| Formula | Space group | Case | Functional | Remark | Result | lab value |
|---|---|---|---|---|---|---|
| InSbSTe<sub>2</sub> | R3m, #160 | - | PBEsol+D3(BJ) | - | calculated E<sub>gap</sub> 0.0 eV | - |
| orthorhombic Cu<sub>2</sub>GeSe<sub>3</sub> | - | - | r2SCAN | - | average DOS within approximately ±0.2 eV of the Fermi level 0.153 states/eV per atom | - |
| AlVSe<sub>4</sub> | P2/m, #10 | - | LDA (VWN) | - | average DOS within approximately ±0.2 eV of the Fermi level 0.476 states/eV per atom; highest spin magnetic moment among all atomic sites 0.000 μ_B | - |
| GaGeTe | - | ultrathin sheet | HSE03 | - | calculated maximum gap around the Fermi energy 1.522 eV; calculated energy gap between occupied and unoccupied states 1.522 eV | - |
| Mg<sub>5</sub>ZnSe<sub>6</sub> | Cmmm, #65 | Br substitutional on Se (site 4 of 4), 8.33% Br | PBEsol | - | calculated maximum gap around the Fermi energy 0.702 eV; calculated energy gap between occupied and unoccupied states 0.000 eV | - |
| MgFeF4 | Cmmm | (100) surface, 6.7 Å film | PET-OMat-S (machine-learned potential) | - | surface energy γ 0.5 J m-2 | - |
| WMoS<sub>2</sub>Se<sub>2</sub> | P-6m2, #187 | P substitutional on S, 1 in 8 | PBE+D3(BJ) | - | calculated maximum gap around the Fermi energy 0.473 eV; calculated energy gap between occupied and unoccupied states 0.000 eV | WMoS2Se2 (alloy, P63/mmc): optical gap 1.74 eV (nanostructure, UV-Vis absorbance) |
| SnSiSSe<sub>3</sub> | - | ultrathin sheet | PBEsol | doubtful | E<sub>vac</sub> − E<sub>VBM</sub> 5.8 eV | - |
| TaAs | I41md | (100) surface, 3.5 Å film | r2SCAN | - | surface energy γ 1.7 J m-2 | - |
| Cu<sub>2</sub>WP<sub>2</sub>Cl<sub>2</sub> | - | ultrathin sheet | PBEsol0 | doubtful | E<sub>vac</sub> − E<sub>VBM</sub> 5.4 eV | - |
| AgReO<sub>4</sub>(001) surface | I4<sub>1</sub>/a, #88 | 11.6 Å film | BLYP | doubtful: it includes the strain energy of another functional's geometry | surface energy γ 0.1 J m-2 | - |
| Ru<sub>4</sub>PdNi<sub>3</sub>Si<sub>4</sub> | Pm, #6 | - | rev-vdW-DF2 | - | average DOS within approximately ±0.4 eV of the Fermi level 0.722 states/eV per atom | - |